| compound | symmetry | system | theory | remark | result | experiment |
|---|---|---|---|---|---|---|
| BiISr2 | P4/mmm | - | PET-OMat-S (machine-learned potential) | - | bulk modulus 25 GPa | - |
| Ruddlesden-Popper O4SnSr2 | I4/mmm | at 6 GPa | HSE06 | - | calculated smallest direct gap 5.345 eV; hole mass (harmonic mean over directions) 1.326 m_e | O4SnSr2 (Cmce) at ambient pressure: optical gap 4.6 eV (roughly, at an unstated temperature, by optical absorption) |
| N2O | Pnma | at 2 GPa | HSE06+D3 | - | volume 14 Å³/atom | - |
| SiTiV | P4/nmm | on the lattice of HfVSi | HSE06 | - | density of states within about 0.2 eV of the Fermi level 0.409 states/eV per atom | - |
| AlCu2Sc2 | Immm | - | PBEsol | - | energy of formation -0.4 eV/atom | - |
| O6Si2Ti | C2 | - | PBEsol | - | volume 15 Å³/atom | - |
| Cd3Hg2Te5 | Imm2 | - | BEEF-vdW | without LO-TO splitting | top optical phonon 137 cm-1 | - |
| CoIrMgSn | F-43m | on the lattice of MgRuIrSn | r2SCAN | - | net moment 0.3 μB/atom | - |
| Al8AsN4P3 | Cm | +2.25% uniaxial strain along [010], other dimensions held | TPSSh | - | calculated band gap 0.7 eV | - |
| BiNaO6Sc2 | R3 | - | WC | - | calculated band gap 1.7 eV | - |
| FeO3Ru | R3c | - | GAM | doubtful: the cell isn't fully relaxed | energy of formation -0.8 eV/atom | - |
| Bi2Ge3Te6 | R-3m | +5.4% shear strain between [1-100] and [0001] | LDA | - | mean electron mass 0.11 m_e | - |
| CaCu2O3 | Cmmm | - | RPA@r2SCAN | - | energy of formation -1.5 eV/atom | - |
| CsSe3 | P-1 | - | r2SCAN | - | longest distance from Se to its first shell of neighbours 2.388 Å | - |
| C2InOTi4 | P-6m2 | - | r2SCAN | - | volume 12 Å³/atom | - |
| Be2Cd3Se4Te | Imm2 | - | r2SCAN | - | hole mass (harmonic mean over directions) 0.557 m_e; shear modulus (Hill average) 22.87 GPa; Young's modulus (Hill average) 59.90 GPa; Poisson's ratio (Hill average) 0.309; longitudinal speed of sound in a polycrystal 3.913 km/s | - |
| CrFe5Ni | R3m | - | PBEsol | - | volume 10 Å³/atom | - |
| CuTa9 | Cmmm | - | PET-OMat-S (machine-learned potential) | without LO-TO splitting | top optical phonon 203 cm-1 | - |
| Cu2Se4ZnZr | I-42m | - | vdW-DF-cx | without LO-TO splitting | top optical phonon 264 cm-1 | - |
| ScZr2NbC4 | Imma | - | PBEsol | - | density of states within about 0.4 eV of the Fermi level 0.186 states/eV per atom; highest zone-centre vibration of the computed cell 706.2 cm⁻¹; energy relative to the P2/m order 16.56 meV/atom | - |
| AuNb4 | Fmmm | -1.2% uniaxial strain along [001] | r2SCAN | - | density of states within about 0.2 eV of the Fermi level 0.896 states/eV per atom; energy relative to the unstrained cell 1.024 meV/atom; uniaxial stress, positive in tension -1.610 GPa | - |
| Ca2Ga3Ir4Zn | P-4m2 | - | PBEsol | without LO-TO splitting | top optical phonon 267 cm-1 | - |
| AsBiCd2Cs2 | P4mm | - | PET-OMAD-S (machine-learned potential) | - | lowest optical phonon at the zone centre (negative if imaginary) 40.61 cm⁻¹ | - |
| Rb3SF | Pm-3m | - | WC | - | energy of formation -1.6 eV/atom | - |
| Ba2IrPtSe6 | Fm-3m | - | HSE06 | doubtful: it includes the strain energy of another functional's geometry | energy of formation -0.7 eV/atom | - |
| K2LiCrH6 | P-3m1 | - | PBEsol | - | net moment 0.3 μB/atom | - |
| CoMn4Ni15 | P4/mmm | - | PBEsol | - | net moment 1.2 μB/atom | - |
| AsLa2O8P | I-4 | +1% uniaxial strain along [100] | HSE06 | - | lattice constant c 11.83 Å; density 5.509 g/cm³; mean distance to the nearest neighbour 1.762 Å; shortest distance from P to its first shell of neighbours 1.547 Å; longest distance from P to its first shell of neighbours 1.548 Å; mean transverse strain -0.380 % | - |
| Cr3Rh4 | I4/mmm | - | LAK | - | density of states within about 0.2 eV of the Fermi level 0.878 states/eV per atom | - |
| MgS2Zn | P3m1 | - | PBEsol | - | mean electron mass 0.20 m_e | - |
| La4O8Pt | Cmmm | at 6 GPa | r2SCAN | - | mean electron mass 0.57 m_e | - |
| Ag3Cu2Pd2 | Cm | +3% biaxial strain in the (010) plane | r2SCAN | - | lattice constant a 9.161 Å; lattice constant b 3.632 Å; lattice constant c 6.413 Å; density 10.43 g/cm³; mean distance to the nearest neighbour 2.683 Å; shortest distance from Cu to its first shell of neighbours 2.639 Å | - |